First-principles data

r²SCAN predicts that Y2NO [R-3m] (on the lattice of Sc2NO) has a bulk resistivity at room temperature of 6.6 μΩ-cm. PBEsol0 predicts that orthorhombic silver sesquioxide (Ag2O3) [Fdd2] has a volume per atom of 12.1 Å³/atom. When it is measured, the volume is 12.36 Å³/atom (diffraction). r²SCAN+SOC gives orthorhombic germanium(IV) oxide (GeO2) [Ima2] (-1% axial strain in the [100] direction) a strain energy per atom of 0.273 meV atom⁻¹ and a uniaxial tensile stress (negative in compression) of -0.440 GPa. MACE-MPA-0+D3(BJ) (machine-learned potential) gives PbSbNO2 [Ima2] a volume per atom of 14.3 Å³/atom. PET-OMAD-S (machine-learned potential) predicts that cubic Mg2GeSe4 [Fd-3m] (at 1.5 gigapascals) has a volume per atom of 22.3 Å³/atom. MACE-MPA-0 (machine-learned potential) predicts that cubic TaRuFe4 [F-43m] has a lowest ω_opt(Γ) (< 0 if imaginary) of 97.78 cm^-1. TPSS gives cubic Nb6PdRh [Pm-3] a density of states within about 0.4 eV of the Fermi energy of 1.000 states/eV per atom. r²SCAN+rVV10 predicts that HfTiGe [Ima2] has an E_form of -0.67 eV atom⁻¹. PET-OMat-S (machine-learned potential) predicts that triclinic MgIn2Se2Te2 [P1] has a lowest ω_opt(Γ) (< 0 if imaginary) of 54.73 cm^-1. HSE predicts that rhombohedral AgTlSe2 [R-3m] ((11-20) plane strained biaxially by +2.4%) (remark: doubtful: the cells may differ in a second way, such as a distortion that only some of them made, so their differences needn't come from the stated change) has a calculated E_g of 0.00 eV. When unstrained AgTlSe2 (phase not stated) is measured, the band gap is 0.7 eV. MACE-MPA-0 (machine-learned potential) predicts that tetragonal AuAg3 [I4/mmm] has a volume per atom of 18.0 Å³/atom. GGA-PBEsol predicts that tetragonal Pt4NiHg [P4/mmm] has a volume per atom of 15.0 Å³/atom. r²SCAN gives tau-manganese aluminum [P4/mmm] (biaxially strained by -2.4% in the (110) plane, cell otherwise fixed) a net magnetization of 1.30 μB/atom. r²SCAN predicts that cubic FeGaGe [F-43m] has a density of states within about 0.2 eV of the Fermi energy of 0.843 states/eV per atom and an average v_F of 4.250 10⁵ m/s. PBEsol+DMFT gives tetragonal Co4Al3Ge [P4/mmm] a largest screened d-shell local moment in the paramagnetic phase of 0.278 Bohr magnetons, a maximum instantaneous local moment of a d shell of 1.339 Bohr magnetons and a QP mass enhancement of 1.516. HSE predicts that Ag2CuZn [P4mm] has a calculated E_g of 0.00 eV. HISS predicts that rhombohedral ordered In0.2Ga0.8P0.6Sb0.4 [R3m] has a calculated E_g of 0.46 eV. MS-B86bl gives MoNiGa [P-62m] (remark: doubtful: it includes the strain energy of another functional's geometry) an E_form of -0.07 eV atom⁻¹. PET-MAD-S 1.6 (machine-learned potential) predicts that cubic Fe2GaV [Fm-3m] has a lowest ω_opt(Γ) (< 0 if imaginary) of 235.5 cm^-1. N12 predicts that monoclinic plumbic oxide (PbO2) [C2/m] (at 6 gigapascals) (remark: doubtful: the gap is so narrow that the bands may be crossed or inverted) has a calculated minimum direct band gap of 0.063 eV. GGA-PBEsol gives 8H-carborundum (ε = +3% along [0001], all other strain components zero) a strain energy per atom of 15.10 meV atom⁻¹ and a uniaxial tensile stress (negative in compression) of 15.27 GPa. HSE predicts that monoclinic ordered ZnSe0.25S0.5Te0.25 [Cm] (+2.4% axial strain in the [100] direction) has a calculated minimum direct band gap of 1.587 eV, a strain energy per atom of 3.188 meV atom⁻¹ and a uniaxial tensile stress (negative in compression) of 1.876 GPa. r²SCAN predicts that trigonal Ta2V4C3N3 [P3m1] (remark: doubtful: two programs disagree under PBEsol) has an E_form of -0.83 eV atom⁻¹. vdW-DF-cx predicts that B1 cadmium(II) selenide ((110) plane strained biaxially by -2.4%) (remark: without LO-TO splitting) has a highest Γ-point phonon frequency of 143 cm^-1. Experimentally, unstrained CdSe (P63mc) has a zone-centre TO phonon of 5.13 THz, or 171 cm⁻¹. r²SCAN predicts that Cu3SbTe3S [R3m] has a calculated E_g of 0.00 eV. r²SCAN predicts that tetragonal Ti2MoRu [P4/mmm] has a lowest ω_opt(Γ) (< 0 if imaginary) of 147.5 cm^-1. HSEsol predicts that HfTeSe [C2/m] (at 6 GPa) has a calculated E_g of 0.00 eV. r²SCAN gives tetragonal Sr2ScBiO6 [I4/m] a lowest ω_opt(Γ) (< 0 if imaginary) of -84.18 cm^-1, a ⟨ε_∞⟩ of 4.373, a n_avg (long-wavelength limit, mean over directions) of 2.091 and a double refraction (n_e − n_o) of 0.025. HSE predicts that tetragonal AuGaTe2 [I-42d] has a calculated E_g of 0.26 eV. GGA-PBEsol predicts that trigonal Ca2MnO3 [P-3m1] has a net magnetization of 0.83 μB/atom. PET-OMAD-S (machine-learned potential) predicts that orthorhombic Ti3Ta3Si4 [Amm2] has a G_VRH of 112.6 GPa, a Hill-averaged Young's modulus of 277.8 GPa, a VRH Poisson's ratio of 0.233, a v_L (polycrystal) of 6.063 km s⁻¹, a transverse acoustic velocity v_T in polycrystalline form of 3.577 km s⁻¹ and an elastic Debye temperature θ_D of 477.7 K. MACE-MPA-0+D3(BJ) (machine-learned potential) predicts that orthorhombic silver(I) dicyanamide (AgC2N3) [Cmcm] (remark: doubtful: it relaxed to a cell whose proportions differ from the given one's by over 8%) has an E_form of 0.31 eV atom⁻¹.